Relaxed structures from a DFT study of interstitial Co in Nb2O5 (C2/c)

They can include metastable forms and reference structures, such as a clean host or a free molecule. Learned potentials proposed many of the starting structures, and made any amorphous part.

A periodic cell (CoNb20O50, charge +7, net moment 8 μB), relaxed in DD-RSH-CAM with forces of up to 0.13 eV/Å left:
71
Lattice="6.3972 -7.3394 0.0298 -7.8231 -2.4465 5.3619 -4.9713 -7.3394 -5.4214" pbc="T T T"
O 1.115 -14.058 -4.096
Nb -0.792 -13.561 -4.01
Nb -3.418 -11.009 -4.019
Nb -3.476 -6.519 -3.817
O -1.714 -10.122 -3.408
O -1.759 -15.014 -3.331
O 2.148 -11.882 -2.945
O -4.179 -9.474 -2.883
O -0.733 -12.495 -2.599
O -7.265 -10.037 -2.607
O -0.813 -7.54 -2.645
O -3.205 -11.895 -2.095
O 3.153 -9.441 -1.955
O -3.292 -6.999 -1.993
Nb -4.081 -13.402 -1.441
O 0.413 -10.394 -1.353
Nb -7.735 -8.563 -1.394
Nb -1.412 -6.021 -1.352
Nb -1.407 -10.991 -1.347
Nb -4.229 -8.662 -1.304
O -6.01 -7.921 -1.346
Nb 2.153 -6.028 -1.29
O 0.369 -5.422 -1.333
O -6.054 -12.968 -1.179
Nb 2.19 -10.805 -1.047
O -2.571 -14.39 -0.718
O -8.803 -11.982 -0.739
O -2.446 -9.484 -0.711
O 4.001 -6.969 -0.663
O -2.428 -4.504 -0.635
O -4.961 -10.089 -0.157
O -4.938 -5.187 -0.222
O 1.422 -2.849 -0.205
O 1.481 -7.54 -0.14
O -4.977 -14.96 -0.034
O -1.622 -12.012 0.086
O -7.877 -9.563 0.078
O -1.467 -7.047 0.09
O -1.437 -2.13 0.148
O -7.725 -14.321 0.2
O -10.378 -10.244 0.572
Co -6.053 -13.433 0.684
O -4.196 -12.639 0.689
O -3.955 -7.683 0.663
O 2.545 -5.21 0.688
O -4 -2.739 0.658
Nb -5.066 -6.198 1.211
Nb -8.497 -11.011 1.292
O -0.368 -9.206 1.259
Nb -2.137 -8.513 1.289
Nb 1.352 -8.503 1.326
O -6.849 -6.791 1.253
Nb -8.624 -6.147 1.313
Nb -1.965 -3.594 1.26
O -6.712 -11.759 1.37
Nb -4.882 -10.83 1.454
O -0.286 -4.298 1.472
O -3.166 -10.115 2.014
O -9.744 -7.671 1.989
O -3.075 -5.206 1.951
O -5.588 -4.701 2.495
O -5.695 -9.479 2.567
O 0.698 -7.105 2.564
O -2.138 -7.634 2.821
O -8.634 -5.152 2.751
O -4.606 -6.996 3.342
O -4.683 -2.167 3.327
Nb -2.962 -5.954 3.637
Nb -2.855 -10.912 4.016
O -1.049 -10.384 4
Nb -5.775 -3.887 4.052

A periodic cell (CoNb20O50, charge +6, net moment 3 μB), relaxed in DD-RSH-CAM with forces of up to 0.14 eV/Å left:
71
Lattice="6.3972 -7.3394 0.0298 -7.8231 -2.4465 5.3619 -4.9713 -7.3394 -5.4214" pbc="T T T"
O 1.109 -14.054 -4.128
Nb -3.428 -10.937 -4.092
Nb -0.797 -13.55 -4.011
Nb -3.485 -6.502 -3.861
O -1.702 -10.109 -3.402
O -1.756 -15.001 -3.335
O 2.094 -11.816 -3.049
O -4.19 -9.463 -2.887
O -0.742 -12.493 -2.598
O -7.141 -10.036 -2.648
O -0.807 -7.533 -2.644
O -3.217 -11.876 -2.098
O 3.121 -9.43 -1.98
O -3.313 -6.981 -2.02
Nb -4.095 -13.383 -1.468
Nb -7.834 -8.606 -1.44
O -6.071 -7.953 -1.375
Nb -1.433 -6.037 -1.367
Nb -1.447 -10.978 -1.349
O 0.388 -10.411 -1.344
Nb -4.292 -8.638 -1.319
O 0.359 -5.437 -1.309
Nb 2.129 -6.065 -1.218
O -6.054 -12.991 -1.141
Nb 2.181 -10.801 -1.052
O -8.795 -11.956 -0.752
O -2.601 -14.375 -0.726
O -2.464 -9.468 -0.72
O 4.011 -6.958 -0.668
O -2.461 -4.524 -0.692
O -4.96 -5.191 -0.204
O 1.497 -2.739 -0.197
O -4.896 -15.047 -0.136
O -4.961 -10.068 -0.148
O 1.51 -7.558 -0.083
O -1.667 -12.005 0.087
O -7.912 -9.568 0.051
O -1.497 -7.048 0.084
O -1.445 -2.14 0.103
O -7.647 -14.254 0.266
Co -5.992 -13.446 0.649
O -10.375 -10.238 0.578
O -3.995 -2.752 0.631
O -4.259 -12.652 0.68
O -3.981 -7.675 0.663
O 2.578 -5.183 0.661
O -6.881 -6.803 1.241
Nb -5.116 -6.197 1.229
O -6.729 -11.719 1.349
Nb -8.509 -11.023 1.296
O -0.388 -9.209 1.27
Nb -2.176 -8.513 1.28
Nb -8.66 -6.154 1.295
Nb -1.96 -3.605 1.252
Nb 1.327 -8.534 1.42
O -0.268 -4.297 1.399
Nb -4.939 -10.799 1.477
O -3.181 -10.112 2.006
O -9.752 -7.667 1.968
O -3.042 -5.201 1.982
O 0.671 -7.025 2.492
O -5.588 -4.702 2.485
O -5.716 -9.455 2.572
O -8.663 -5.156 2.732
O -2.152 -7.637 2.812
O -4.694 -2.136 3.287
O -4.621 -7 3.362
Nb -3.008 -5.969 3.655
Nb -5.663 -3.678 3.94
Nb -2.837 -10.912 3.996
O -1.044 -10.391 3.973

A periodic cell (CoNb20O50, charge +6, net moment 7 μB), relaxed in DD-RSH-CAM with forces of up to 0.15 eV/Å left:
71
Lattice="6.3972 -7.3394 0.0298 -7.8231 -2.4465 5.3619 -4.9713 -7.3394 -5.4214" pbc="T T T"
O 1.102 -14.051 -4.107
Nb -3.432 -10.938 -4.094
Nb -0.81 -13.549 -4.014
Nb -3.492 -6.507 -3.824
O -1.699 -10.103 -3.413
O -1.761 -15.009 -3.335
O 2.135 -11.879 -2.968
O -4.192 -9.461 -2.889
O -0.748 -12.487 -2.607
O -7.149 -10.037 -2.633
O -0.811 -7.534 -2.645
O -3.211 -11.865 -2.1
O 3.131 -9.441 -1.974
O -3.308 -6.996 -2.002
Nb -4.099 -13.364 -1.479
Nb -1.437 -10.97 -1.354
O 0.4 -10.404 -1.356
Nb -7.84 -8.596 -1.436
O -6.072 -7.953 -1.368
Nb -1.425 -6.027 -1.361
Nb -4.3 -8.645 -1.313
O 0.366 -5.439 -1.32
O -6.066 -12.959 -1.196
Nb 2.136 -6.074 -1.234
Nb 2.183 -10.801 -1.044
O -8.789 -11.959 -0.754
O -2.602 -14.364 -0.735
O -2.46 -9.47 -0.721
O 4.012 -6.972 -0.672
O -2.449 -4.52 -0.684
O -4.961 -10.087 -0.154
O -4.96 -5.193 -0.207
O 1.498 -2.735 -0.197
O -4.991 -14.956 -0.059
O 1.512 -7.565 -0.089
O -1.633 -11.995 0.083
O -7.91 -9.566 0.057
O -1.484 -7.044 0.085
O -1.438 -2.141 0.114
O -7.731 -14.314 0.198
O -10.374 -10.22 0.579
O -3.989 -2.756 0.649
Co -6.055 -13.417 0.664
O -4.204 -12.63 0.685
O -3.981 -7.684 0.657
O 2.553 -5.196 0.66
O -6.885 -6.802 1.232
Nb -5.118 -6.2 1.225
Nb -8.514 -11.012 1.292
O -0.384 -9.211 1.269
Nb -2.168 -8.507 1.27
Nb -8.659 -6.137 1.282
Nb -1.964 -3.602 1.261
O -6.719 -11.753 1.352
Nb 1.335 -8.542 1.413
O -0.27 -4.298 1.399
Nb -4.899 -10.815 1.471
O -3.167 -10.112 2.005
O -9.754 -7.669 1.969
O -3.056 -5.201 1.951
O 0.677 -7.034 2.504
O -5.589 -4.699 2.481
O -5.707 -9.48 2.571
O -8.653 -5.152 2.731
O -2.152 -7.638 2.807
O -4.624 -7.005 3.341
O -4.699 -2.13 3.298
Nb -3.004 -5.963 3.628
Nb -5.658 -3.681 3.937
Nb -2.826 -10.916 4.004
O -1.037 -10.382 3.983

A periodic cell (CoNb20O50, charge +5, net moment 2 μB), relaxed in DD-RSH-CAM with forces of up to 0.15 eV/Å left:
71
Lattice="6.3972 -7.3394 0.0298 -7.8231 -2.4465 5.3619 -4.9713 -7.3394 -5.4214" pbc="T T T"
O -5.311 -6.753 -4.075
Nb -0.77 -13.583 -4.003
Nb -3.531 -10.955 -4.035
Nb -3.502 -6.323 -3.928
O -1.767 -15.05 -3.373
O -1.72 -10.124 -3.382
O 2.119 -11.764 -3
O -4.206 -9.513 -2.839
O -7.175 -10.07 -2.677
O -0.781 -12.513 -2.601
O -0.766 -7.592 -2.623
O -3.261 -11.946 -2.074
O -3.291 -6.957 -2.072
O 3.104 -9.379 -2.009
Nb -4.122 -13.521 -1.458
Nb -1.486 -11.001 -1.36
Nb -7.855 -8.639 -1.426
O -6.071 -7.981 -1.392
Nb -1.438 -6.041 -1.394
Nb 2.135 -10.906 -1.307
O 0.337 -10.409 -1.324
Nb -4.29 -8.585 -1.314
O 0.365 -5.418 -1.297
O -6.072 -12.922 -1.128
Nb 2.138 -5.967 -1.141
O -2.534 -14.431 -0.737
O -8.797 -11.973 -0.738
O -2.462 -9.48 -0.713
O 3.983 -6.965 -0.667
O -2.466 -4.544 -0.744
O -4.941 -5.172 -0.229
O -4.934 -10.04 -0.113
O 1.5 -7.565 -0.114
O 1.494 -2.704 -0.123
O -5.023 -14.804 0.019
O -1.668 -12.029 0.098
O -7.864 -9.614 0.061
O -1.497 -7.069 0.065
O -1.452 -2.133 0.085
O -7.769 -14.39 0.154
O -10.359 -10.136 0.601
O -3.96 -7.656 0.633
O -3.971 -2.78 0.567
Co -6.06 -13.449 0.715
O -4.034 -12.587 0.675
O 2.51 -5.198 0.678
Nb -5.004 -6.15 1.232
Nb -2.061 -3.586 1.192
O -6.712 -11.793 1.341
Nb -8.557 -11.051 1.305
O -0.363 -9.232 1.27
Nb 1.419 -8.634 1.32
Nb -2.114 -8.529 1.263
O -6.763 -6.8 1.276
Nb -8.528 -6.185 1.338
O -0.34 -4.303 1.334
Nb -5.027 -10.653 1.564
O -3.195 -10.09 2.019
O -9.58 -7.688 1.996
O -3.109 -5.221 1.951
O -5.767 -9.331 2.544
O 0.69 -7.115 2.504
O -5.613 -4.68 2.513
O -2.138 -7.607 2.777
O -8.604 -5.151 2.759
O -4.686 -2.164 3.308
O -4.604 -6.987 3.384
Nb -2.952 -5.952 3.675
Nb -2.851 -10.909 3.975
O -1.059 -10.359 3.988
Nb -5.689 -3.676 3.968

A periodic cell (CoNb20O50, charge +5, net moment 4 μB), relaxed in DD-RSH-CAM with forces of up to 0.12 eV/Å left:
71
Lattice="6.3972 -7.3394 0.0298 -7.8231 -2.4465 5.3619 -4.9713 -7.3394 -5.4214" pbc="T T T"
O -5.314 -6.74 -4.079
Nb -0.774 -13.6 -3.998
Nb -3.53 -10.96 -4.029
Nb -3.488 -6.322 -3.966
O -1.764 -15.06 -3.371
O -1.72 -10.131 -3.375
O 2.102 -11.777 -2.986
O -4.203 -9.515 -2.842
O -7.165 -10.077 -2.672
O -0.783 -12.517 -2.602
O -0.777 -7.58 -2.616
O -3.269 -11.96 -2.06
O -3.284 -6.956 -2.075
O 3.108 -9.375 -2.006
Nb -4.117 -13.554 -1.457
Nb -1.489 -11.006 -1.358
Nb -7.851 -8.647 -1.422
O -6.066 -7.981 -1.397
Nb -1.451 -6.037 -1.389
Nb 2.132 -10.9 -1.301
O 0.335 -10.407 -1.322
Nb -4.282 -8.572 -1.323
O 0.36 -5.412 -1.293
O -6.079 -12.952 -1.16
Nb 2.129 -5.953 -1.138
O -2.511 -14.424 -0.742
O -8.789 -11.975 -0.748
O -2.459 -9.482 -0.713
O 3.995 -6.952 -0.659
O -2.468 -4.535 -0.743
O -4.944 -5.17 -0.232
O -4.93 -10.038 -0.114
O 1.506 -7.569 -0.115
O 1.499 -2.716 -0.123
O -4.961 -14.864 -0.001
O -1.667 -12.026 0.104
O -7.866 -9.607 0.068
O -1.497 -7.067 0.067
O -1.447 -2.124 0.088
O -7.761 -14.329 0.192
O -10.354 -10.162 0.596
O -3.959 -7.657 0.628
O -3.968 -2.784 0.573
Co -6.13 -13.459 0.726
O -4.075 -12.591 0.693
O 2.519 -5.199 0.681
Nb -5.007 -6.152 1.226
Nb -2.053 -3.578 1.188
Nb -8.575 -11.038 1.316
O -0.364 -9.237 1.27
Nb 1.418 -8.638 1.317
Nb -2.112 -8.532 1.261
O -6.763 -6.807 1.275
Nb -8.521 -6.18 1.339
O -0.338 -4.308 1.332
O -6.731 -11.733 1.36
Nb -5.033 -10.638 1.567
O -3.111 -5.216 1.93
O -3.193 -10.086 2.021
O -9.582 -7.677 1.993
O 0.693 -7.123 2.494
O -5.612 -4.687 2.507
O -5.764 -9.315 2.551
O -2.144 -7.612 2.776
O -8.601 -5.149 2.76
O -4.681 -2.172 3.313
O -4.605 -6.986 3.381
Nb -2.951 -5.941 3.644
Nb -2.85 -10.899 3.975
O -1.055 -10.364 3.988
Nb -5.685 -3.684 3.965

A periodic cell (CoNb20O50, charge +4, net moment 1 μB), relaxed in DD-RSH-CAM with forces of up to 0.24 eV/Å left:
71
Lattice="6.3972 -7.3394 0.0298 -7.8231 -2.4465 5.3619 -4.9713 -7.3394 -5.4214" pbc="T T T"
Nb -0.766 -13.515 -4.05
Nb -3.519 -10.996 -4.078
O -5.307 -6.732 -4.083
Nb -3.513 -6.284 -3.973
O -1.71 -14.992 -3.37
O -1.739 -10.099 -3.403
O 2.127 -11.853 -2.896
O -4.212 -9.511 -2.864
O -0.763 -7.584 -2.657
O -0.771 -12.463 -2.623
O -7.152 -10.073 -2.645
O -3.249 -11.918 -2.095
O -3.269 -6.961 -2.102
O 3.134 -9.414 -1.95
Nb -4.01 -13.506 -1.434
Nb -1.446 -10.973 -1.38
Nb -7.772 -8.632 -1.446
Nb -4.233 -8.56 -1.373
O -6.036 -7.934 -1.389
Nb -1.448 -6.038 -1.42
O -6.038 -12.841 -1.263
Nb 2.159 -10.922 -1.325
O 0.341 -10.375 -1.311
O 0.338 -5.443 -1.317
Nb 2.063 -6.187 -1.195
O -8.881 -11.911 -0.762
O -2.483 -14.4 -0.708
O -2.465 -9.453 -0.736
O 3.992 -6.966 -0.652
O -2.468 -4.556 -0.709
O -4.951 -10.004 -0.166
O -4.952 -5.161 -0.203
O -5.048 -14.797 -0.05
O 1.484 -7.607 -0.076
O 1.461 -2.701 -0.134
O -7.85 -9.591 0.041
O -1.487 -7.077 0.039
O -7.636 -14.197 0.126
O -1.658 -12.006 0.071
O -1.47 -2.186 0.119
O -10.363 -10.104 0.585
O -3.957 -7.641 0.637
O 2.525 -5.187 0.65
Co -6.001 -13.407 0.702
O -4.255 -12.576 0.719
O -3.97 -2.8 0.65
Nb -4.987 -6.129 1.249
O -6.716 -11.777 1.316
Nb -8.54 -11.053 1.279
O -0.357 -9.225 1.308
Nb -2.131 -8.498 1.265
O -6.787 -6.76 1.309
Nb -8.54 -6.151 1.32
Nb -2.117 -3.719 1.281
Nb -4.874 -10.792 1.408
Nb 1.418 -8.7 1.405
O -0.349 -4.322 1.363
O -3.175 -10.075 1.978
O -9.58 -7.668 1.975
O -3.154 -5.234 2.008
O 0.738 -7.092 2.533
O -5.648 -4.655 2.517
O -5.736 -9.506 2.581
O -8.627 -5.124 2.747
O -2.17 -7.568 2.758
O -4.681 -2.119 3.298
O -4.693 -7.034 3.39
Nb -3.152 -6.144 3.892
O -1.074 -10.371 4.024
Nb -5.698 -3.658 3.976
Nb -2.869 -10.969 4.053

A periodic cell (CoNb20O50, charge +4, net moment 5 μB), relaxed in DD-RSH-CAM with forces of up to 0.13 eV/Å left:
71
Lattice="6.3972 -7.3394 0.0298 -7.8231 -2.4465 5.3619 -4.9713 -7.3394 -5.4214" pbc="T T T"
O 1.092 -14.06 -4.061
Nb -0.769 -13.498 -4.059
Nb -3.523 -11.006 -4.085
Nb -3.505 -6.291 -3.997
O -1.713 -14.996 -3.371
O -1.73 -10.092 -3.414
O 2.104 -11.838 -2.919
O -4.204 -9.508 -2.864
O -0.774 -12.452 -2.627
O -7.147 -10.088 -2.634
O -0.765 -7.581 -2.649
O -3.237 -11.893 -2.087
O -3.261 -6.956 -2.097
O 3.148 -9.424 -1.951
Nb -7.749 -8.636 -1.454
Nb -3.951 -13.49 -1.406
Nb -1.433 -10.957 -1.379
Nb -4.213 -8.556 -1.378
O -6.018 -7.935 -1.383
Nb -1.456 -6.034 -1.422
O -6.033 -12.907 -1.284
Nb 2.16 -10.914 -1.321
O 0.356 -10.345 -1.328
O 0.329 -5.45 -1.336
Nb 2.038 -6.226 -1.204
O -8.868 -11.913 -0.766
O -2.442 -14.39 -0.709
O -2.453 -9.436 -0.727
O 3.969 -6.983 -0.651
O -2.477 -4.55 -0.71
O -4.937 -10.016 -0.171
O -4.969 -5.157 -0.23
O 1.455 -7.625 -0.072
O 1.468 -2.706 -0.139
O -5.009 -14.825 -0.044
O -7.844 -9.584 0.041
O -7.756 -14.286 0.107
O -1.612 -11.985 0.07
O -1.487 -7.059 0.053
O -1.478 -2.186 0.14
O -10.349 -10.125 0.587
O -3.958 -7.636 0.649
O -3.979 -2.8 0.649
Co -6.08 -13.448 0.717
O -4.156 -12.554 0.708
O 2.48 -5.208 0.656
Nb -5.009 -6.122 1.227
O -6.708 -11.774 1.267
Nb -8.544 -11.037 1.277
O -0.363 -9.204 1.336
Nb -2.124 -8.464 1.283
O -6.801 -6.745 1.297
Nb -8.561 -6.124 1.331
O -0.357 -4.318 1.342
Nb -2.128 -3.742 1.29
Nb -4.817 -10.813 1.392
Nb 1.424 -8.694 1.426
O -3.159 -10.044 1.986
O -9.587 -7.653 1.98
O -3.186 -5.241 1.995
O -5.653 -4.652 2.516
O -5.731 -9.547 2.585
O 0.752 -7.085 2.568
O -2.141 -7.519 2.785
O -8.613 -5.11 2.767
O -4.678 -2.124 3.31
O -4.741 -7.047 3.37
Nb -3.222 -6.167 3.886
O -1.073 -10.359 4.046
Nb -5.704 -3.655 3.976
Nb -2.867 -10.971 4.08

A periodic cell (CoNb20O50, charge +3), relaxed in DD-RSH-CAM with forces of up to 0.10 eV/Å left:
71
Lattice="6.3972 -7.3394 0.0298 -7.8231 -2.4465 5.3619 -4.9713 -7.3394 -5.4214" pbc="T T T"
Nb -3.533 -11.005 -4.076
Nb -0.753 -13.49 -4.044
O -5.322 -6.759 -4.049
Nb -3.512 -6.295 -3.995
O -1.738 -14.987 -3.382
O -1.731 -10.1 -3.396
O 2.085 -11.792 -2.995
O -4.208 -9.502 -2.851
O -7.172 -10.045 -2.654
O -0.76 -7.589 -2.652
O -0.782 -12.481 -2.589
O -3.262 -11.908 -2.086
O -3.279 -6.952 -2.078
O 3.123 -9.427 -1.953
Nb -4.121 -13.46 -1.44
Nb -1.459 -10.97 -1.374
Nb -7.832 -8.59 -1.431
Nb -4.25 -8.532 -1.373
O -6.059 -7.947 -1.383
Nb -1.43 -6.05 -1.414
Nb 2.162 -10.944 -1.348
O 0.344 -10.397 -1.31
Nb 2.136 -6.098 -1.257
O 0.362 -5.453 -1.33
O -6.043 -12.908 -1.162
O -8.845 -11.922 -0.759
O -2.521 -14.375 -0.71
O -2.467 -9.446 -0.729
O 3.986 -6.972 -0.661
O -2.473 -4.556 -0.744
O -4.946 -10.01 -0.152
O -4.928 -5.166 -0.19
O 1.495 -7.582 -0.095
O 1.475 -2.702 -0.13
O -5.035 -14.876 -0.033
O -7.87 -9.574 0.044
O -1.489 -7.07 0.045
O -1.656 -11.99 0.081
O -1.468 -2.183 0.102
O -7.677 -14.267 0.192
Co -5.984 -13.449 0.648
O -10.358 -10.134 0.597
O -3.962 -7.647 0.643
O -3.966 -2.785 0.624
O -4.256 -12.611 0.72
O 2.505 -5.187 0.667
O -6.718 -11.796 1.294
Nb -8.531 -11.069 1.281
O -0.358 -9.198 1.298
Nb -2.129 -8.528 1.272
O -6.781 -6.738 1.306
Nb -8.559 -6.164 1.301
Nb -4.962 -6.128 1.28
O -0.359 -4.298 1.344
Nb -2.149 -3.7 1.294
Nb -4.897 -10.838 1.396
Nb 1.443 -8.634 1.352
O -3.18 -10.088 1.976
O -9.584 -7.678 1.973
O -3.143 -5.223 2.003
O 0.715 -7.084 2.535
O -5.639 -4.655 2.525
O -5.719 -9.508 2.576
O -8.642 -5.133 2.73
O -2.162 -7.572 2.757
O -4.683 -2.123 3.316
O -4.626 -7.027 3.402
Nb -2.867 -10.97 4.039
O -1.068 -10.383 4.016
Nb -2.973 -6.105 3.952
Nb -5.679 -3.654 3.979

A periodic cell (CoNb20O50, charge +3, net moment 4 μB), relaxed in DD-RSH-CAM with forces of up to 0.24 eV/Å left:
71
Lattice="6.3972 -7.3394 0.0298 -7.8231 -2.4465 5.3619 -4.9713 -7.3394 -5.4214" pbc="T T T"
Nb -0.761 -13.494 -4.059
Nb -3.529 -11.01 -4.08
O -5.318 -6.748 -4.057
Nb -3.505 -6.307 -3.98
O -1.74 -14.992 -3.38
O -1.724 -10.095 -3.408
O 2.098 -11.851 -2.899
O -4.206 -9.499 -2.859
O -0.777 -12.467 -2.615
O -7.171 -10.047 -2.637
O -0.767 -7.581 -2.648
O -3.26 -11.905 -2.084
O -3.267 -6.963 -2.069
O 3.141 -9.429 -1.951
Nb -4.143 -13.444 -1.44
Nb -1.447 -10.969 -1.379
Nb -7.84 -8.575 -1.424
Nb -4.258 -8.538 -1.375
O -6.063 -7.938 -1.391
Nb -1.432 -6.025 -1.414
Nb 2.165 -10.925 -1.305
O 0.348 -10.374 -1.316
Nb 2.13 -6.11 -1.263
O 0.362 -5.45 -1.339
O -6.063 -12.927 -1.25
O -8.837 -11.917 -0.772
O -2.528 -14.367 -0.708
O -2.464 -9.448 -0.734
O 3.982 -6.99 -0.661
O -2.464 -4.549 -0.72
O -4.949 -10.011 -0.163
O -4.942 -5.163 -0.181
O 1.492 -7.594 -0.099
O 1.481 -2.712 -0.136
O -5.013 -14.877 -0.004
O -1.476 -7.062 0.043
O -7.778 -14.324 0.132
O -1.611 -11.985 0.075
O -7.872 -9.563 0.05
O -1.459 -2.182 0.122
O -10.354 -10.148 0.601
O -3.964 -7.65 0.631
O -3.961 -2.787 0.639
Co -6.095 -13.448 0.721
O -4.176 -12.562 0.717
O 2.475 -5.208 0.668
Nb -2.109 -8.511 1.243
O -6.714 -11.779 1.314
Nb -8.55 -11.042 1.283
O -0.349 -9.207 1.299
O -6.799 -6.746 1.293
Nb -8.571 -6.147 1.294
Nb -4.983 -6.141 1.273
Nb -2.139 -3.696 1.31
Nb -4.83 -10.823 1.392
Nb 1.442 -8.627 1.363
O -0.356 -4.304 1.35
O -3.155 -10.082 1.973
O -9.585 -7.674 1.985
O -3.156 -5.227 1.989
O 0.721 -7.087 2.543
O -5.644 -4.661 2.522
O -5.71 -9.52 2.577
O -2.165 -7.58 2.737
O -8.629 -5.13 2.738
O -4.682 -2.123 3.321
O -4.641 -7.036 3.376
Nb -2.99 -6.099 3.9
O -1.06 -10.382 4.032
Nb -5.674 -3.661 3.976
Nb -2.856 -10.979 4.053

A periodic cell (CoNb20O50, charge +1, net moment 2 μB), relaxed in DD-RSH-CAM with forces of up to 0.13 eV/Å left:
71
Lattice="6.3972 -7.3394 0.0298 -7.8231 -2.4465 5.3619 -4.9713 -7.3394 -5.4214" pbc="T T T"
Nb -0.736 -13.503 -4.068
Nb -3.508 -11.017 -4.071
O -5.315 -6.762 -4.053
Nb -3.487 -6.284 -4.005
O -1.713 -15.001 -3.389
O -1.722 -10.115 -3.398
O -4.188 -9.515 -2.859
O 2.174 -11.928 -2.829
O -7.145 -10.046 -2.65
O -0.738 -12.473 -2.623
O -0.748 -7.582 -2.622
O -3.225 -11.914 -2.067
O -3.238 -7.005 -2.05
O 3.154 -9.441 -1.979
Nb -4.13 -13.436 -1.388
Nb -1.422 -10.975 -1.379
Nb -7.815 -8.577 -1.422
Nb -4.239 -8.563 -1.36
O -6.035 -7.939 -1.392
Nb -1.416 -6.074 -1.395
O -6.03 -12.893 -1.284
Nb 2.193 -10.947 -1.289
O 0.384 -10.385 -1.33
Nb 2.162 -6.075 -1.287
O 0.366 -5.455 -1.334
O -8.821 -11.913 -0.763
O -2.468 -14.384 -0.73
O -2.41 -9.451 -0.724
O 3.988 -7 -0.657
O -2.436 -4.557 -0.706
O -4.887 -10.054 -0.208
O -4.958 -14.982 -0.065
O 1.499 -7.588 -0.099
O -4.913 -5.161 -0.147
O 1.498 -2.727 -0.134
O -7.798 -14.378 0.077
O -1.537 -11.979 0.073
O -7.853 -9.552 0.054
O -1.46 -7.069 0.069
O -1.451 -2.186 0.094
O -4.028 -12.675 0.641
O -10.343 -10.161 0.603
O -3.954 -7.67 0.649
O -3.938 -2.779 0.641
O 2.485 -5.21 0.689
Co -6.089 -13.477 0.786
O -6.788 -11.714 1.337
Nb -8.541 -11.049 1.291
O -0.327 -9.204 1.318
Nb -2.125 -8.568 1.292
O -6.781 -6.736 1.27
Nb -4.981 -6.166 1.301
Nb -8.606 -6.142 1.288
O -0.34 -4.304 1.349
Nb -2.129 -3.703 1.296
Nb -4.886 -10.875 1.382
Nb 1.45 -8.6 1.362
O -3.092 -10.06 2.016
O -9.56 -7.688 1.972
O -3.137 -5.216 1.988
O -5.632 -4.657 2.533
O -5.653 -9.471 2.583
O 0.765 -7.104 2.578
O -8.608 -5.142 2.744
O -2.139 -7.562 2.751
O -4.652 -2.14 3.33
O -4.634 -7.008 3.357
Nb -2.909 -6.085 3.921
Nb -2.845 -10.969 4.024
Nb -5.643 -3.662 3.99
O -7.44 -3.054 4.012

A periodic cell (CoNb20O50, charge +2, net moment 3 μB), relaxed in DD-RSH-CAM with forces of up to 0.13 eV/Å left:
71
Lattice="6.3972 -7.3394 0.0298 -7.8231 -2.4465 5.3619 -4.9713 -7.3394 -5.4214" pbc="T T T"
Nb -0.731 -13.494 -4.085
Nb -3.498 -11.011 -4.088
O -5.301 -6.741 -4.071
Nb -3.477 -6.267 -4.019
O -1.719 -14.994 -3.401
O -1.697 -10.097 -3.42
O -4.179 -9.508 -2.86
O 2.173 -11.918 -2.839
O -7.143 -10.04 -2.65
O -0.746 -12.465 -2.639
O -0.74 -7.571 -2.643
O -3.231 -11.91 -2.077
O -3.226 -6.983 -2.07
O 3.172 -9.441 -1.976
Nb -4.138 -13.442 -1.422
Nb -1.422 -10.971 -1.394
Nb -7.816 -8.556 -1.435
Nb -4.221 -8.527 -1.387
O -6.03 -7.938 -1.402
Nb -1.408 -6.047 -1.404
O -6.04 -12.897 -1.282
Nb 2.19 -10.942 -1.301
O 0.381 -10.378 -1.347
Nb 2.174 -6.077 -1.301
O 0.386 -5.458 -1.35
O -8.809 -11.905 -0.773
O -2.479 -14.355 -0.728
O -2.432 -9.452 -0.739
O 3.986 -6.999 -0.679
O -2.425 -4.554 -0.714
O -4.908 -10.018 -0.168
O -4.906 -5.151 -0.161
O -4.944 -14.924 -0.057
O 1.504 -7.594 -0.114
O 1.505 -2.707 -0.141
O -7.858 -9.533 0.04
O -7.822 -14.382 0.061
O -1.538 -11.976 0.062
O -1.453 -7.069 0.051
O -1.439 -2.177 0.103
O -10.327 -10.146 0.594
O -3.94 -7.654 0.625
O -3.928 -2.78 0.639
O -4.059 -12.562 0.698
O 2.478 -5.212 0.663
Co -6.147 -13.489 0.783
O -6.706 -11.659 1.314
Nb -8.528 -11.025 1.276
O -0.33 -9.199 1.299
Nb 1.465 -8.605 1.341
Nb -2.106 -8.545 1.259
O -6.771 -6.74 1.273
Nb -4.97 -6.155 1.287
Nb -8.567 -6.136 1.284
O -0.328 -4.294 1.339
Nb -2.116 -3.692 1.301
Nb -4.846 -10.875 1.365
O -3.137 -10.089 1.974
O -9.549 -7.67 1.968
O -3.127 -5.223 1.987
O -5.618 -4.652 2.522
O -5.649 -9.503 2.562
O 0.754 -7.085 2.551
O -2.15 -7.584 2.734
O -8.587 -5.136 2.736
O -4.636 -7.019 3.339
O -4.653 -2.123 3.322
Nb -2.917 -6.068 3.905
Nb -2.845 -10.979 4.029
O -1.044 -10.382 4.015
Nb -5.65 -3.648 3.975
